fcc Cu, substitutional gallium impurity, 1/27 substitution | WC | N(E) within ~0.4 eV of EF 0.271 states/eV per atom
Rb2RhCo2S4 (Fmmm), (110) surface, 9.8 Å film | DFT (PBEsol) | surface energy σ 0.9 J m-2
MgTaRuIr (F-43m), (110) facet, film 15.4 angstroms in thickness | DFT (PBEsol) | surface energy σ 2.7 J m-2
MgGa2GeO6 (C2/c) | HSE06 hybrid DFT | computed E_gap 4.1 eV
Ti3CrAl2C2 (P3m1), vanadium on the titanium site (site 3 of 3), 1/12 substitution | MACE-MPA-0 (machine-learned potential) | energy of substitution 0.5 eV
Sc2Ag2Ti2Se5S3 (Cm) | r2SCAN meta-GGA | average distance d_avg from S to the 4 nearest atoms 2.508 Å | average distance d_avg from Se to the 4 nearest atoms 2.632 Å
In7GaP6As2 (Pm) | r2SCAN+D3(BJ) | computed width of the largest electronic gap close to EF 0.857 eV | computed energy of the lowest unoccupied state relative to the highest occupied state 0.857 eV
LaYS3 (P2_1/m), (100) facet, film 15.6 angstroms in thickness | HISS | computed E_gap 2.3 eV
Sc3Hf4Zr4 (P-1), neutral hafnium-site vacancy (next to 6 Hf, 1 Sc and 5 Zr), supercell size: 44 atoms | HSE06 hybrid DFT | N(E) within ~0.4 eV of EF 0.984 states/eV per atom
YBO2Se (Cmc2_1), (100) facet, film 5.6 angstroms in thickness | HSE06 hybrid DFT | computed E_gap 3.9 eV [expt.: bulk YBO2Se (Cmc21): band gap 3.45 eV (optical)]
Ir2Co8NiPt (C2) | MACE-MPA-0 (machine-learned potential) | formation energy from the elements 0.0 eV/atom
Sr2Rh4BiSb3 (C222), cadmium on the antimony site (5-fold site), 1/9 substitution | AM05 | N(E) within ~0.4 eV of EF 0.637 states/eV per atom
AlVO4 (F-43m), germanium on the aluminum site, 1/8 substitution | DFT (PBEsol) | total magnetization of the cell 1 μB | largest on-site spin moment 0.167 μB
CaLa2ZrO6 (R-3), (11-20) facet, film 8.9 angstroms in thickness | HISS+SOC | E_vac − E_VBM 6.7 eV
BaSr2Ga2Si2, thin (010)-oriented layer, approximately 12 Å thick, indexed in the ordered unit cell, with Ca on the outermost Ba sites | r2SCAN meta-GGA | computed E_gap 0.0 eV
MgY3N, thin (10-10)-oriented layer, slab thickness ca. 8 Å, Miller indices {211} referred to the underlying cubic lattice | DFT (PBEsol) | vacuum work function 2.9 eV
Sr5N2S2 (C2/m) | DFT (PBEsol) (remark: doubtful) | static dielectric constant κ 17
ZrMoN2 (P31m), (10-10) surface, 15.1 Å film | HISS | computed E_gap 0.2 eV
Fe3Co2 (P4/mmm), (110) facet, film 7.9 angstroms in thickness | HSE06 hybrid DFT (remark: doubtful: it includes the strain energy of another functional's geometry) | surface energy σ 2.5 J m-2
ordered Ba0.5Sr0.5Po (P4/mmm) | HSE06 hybrid DFT | θD from the mean sound velocity 156.9 K
BaCuO2 (P2_1/m) | DFT (PBEsol) | unit-cell parameter a 3.925 Å | cell length b 4.008 Å | c lattice constant 8.412 Å | D_calc 6.010 g/cm³ | mean nearest-neighbour distance 2.054 Å | average distance d_avg from Ba to the 7 nearest atoms 2.746 Å
SrGeN2 (I-42d), neutral strontium-site vacancy, vs. pure elements, 32 atoms/cell | HSE06 hybrid DFT (remark: doubtful: it includes the strain energy of another functional's geometry) | energy of formation 6.0 eV
Ti3Se4 (P6_3/m), nitrogen on the selenium site (6-fold site), 6.25% N doping | HSE06 hybrid DFT | N(E) within ~0.4 eV of EF 0.375 states/eV per atom
Y2ScInO (P4/mmm) | DFT (PBEsol) | N(E) within ~0.4 eV of EF 0.644 states/eV per atom